DFT results

r2SCAN + spin-orbit coupling gives TlH3F4 (R-3c, rhombohedral) a r2SCAN gap with the coupling of 5.23 eV.
r2SCAN+rVV10 gives CeAg3Br7 (Cm, monoclinic) a mean Bader basin volume (Ag) of 22.0 Å³, a mean Bader basin volume (Ce) of 19.1 Å³ and a mean Bader basin volume (Br) of 35.4 Å³.
Experiment gives Ga (Cmcm) a volume of 18.63 Å³/atom (220 K, diffraction). DFT (r2SCAN) gives Ga (C2/m, monoclinic) a volume of 18.1 Å³ per atom.
hybrid DFT (HSE06) gives Ba4Ga(CN2)N3 (P21/c, monoclinic) a computed band gap of 2.53 eV.
DFT (r2SCAN) predicts that ScFe6Si6 (P6/mmm, hexagonal) has a volume of 12.5 Å³ per atom.
r2SCAN + spin-orbit coupling gives Fe2Ni3Pt3 (Pmmm, orthorhombic) a magnetic anisotropy constant of 1.38 MJ/m³, a magnetic anisotropy energy of 0.18 meV per magnetic atom, a magnetic anisotropy field of 3.0 T, a magnetic hardness parameter of 1.12, a bound on the energy product of 274 kJ/m³ and a spin magnetisation of 1.17 T.
r2SCAN+U predicts that CuCo(PO4)2 (P21/m, monoclinic) has an electron density of states mass of 4.4 m_e, an effective density of conduction states at 300 K of 2.3e+20 per cm³, a distance to the next conduction band of its spin of 0.39 eV, a hole mass of 6.2 m_e, a hole density of states mass of 8.9 m_e and an effective density of valence states at 300 K of 6.6e+20 per cm³.
r2SCAN+U gives CsCoF6 (C2/m) a mean Bader basin volume (Cs) of 35.7 Å³, a mean Bader basin volume (Co) of 5.7 Å³ and a mean Bader basin volume (F) of 15.7 Å³.
DFT (r2SCAN) predicts that YMg7 (I4/mmm) has an elastic constant (C11) of 51.3 GPa, an elastic constant (C12) of 39.8 GPa, an elastic constant (C13) of 32.1 GPa, an elastic constant (C33) of 55.0 GPa, an elastic constant (C44) of 42.3 GPa and an elastic constant (C66) of 39.2 GPa.
r2SCAN+U gives Sn2VF6 (P-3m1, trigonal) a mean Bader charge (Sn) of 1.59 e, a mean Bader charge (V) of 1.66 e and a mean Bader charge (F) of -0.81 e.
hybrid DFT (HSE06) gives Li2BaPtCl8 (P-1, triclinic) a computed least direct gap of 2.69 eV, a computed band gap with spin-orbit coupling of 2.74 eV and a computed least direct gap with spin-orbit coupling of 2.74 eV.
DFT (r2SCAN) predicts that La5Ir2Ge (I4/mcm, tetragonal) has a plasma frequency of 2.42 eV, a rms Fermi velocity of 2.70 ×10⁵ m/s, a resistivity times mean free path of 24.5 ×10⁻¹⁶ Ω m², a lowest plasma frequency of 1.84 eV, a highest plasma frequency of 2.66 eV and a resistivity times mean free path along best axis of 20.8 ×10⁻¹⁶ Ω m².